DFT results

Ba2B3S6I [R32] by HSE06 => static dielectric constant 7
titania [Fd-3m, No. 227] by r2SCAN => volume 12 Å³/atom [lab value: TiO2 (P42/mnm): volume 10.40 Å³/atom (diffraction)]